Task: estimate the PBEsol result for CuAgO2 (I4122).
Answer: volume per atom 12.4 A^3/atom
In the lab, CuAgO2 (R-3m) shows a volume of 12.39 Å³/atom (diffraction).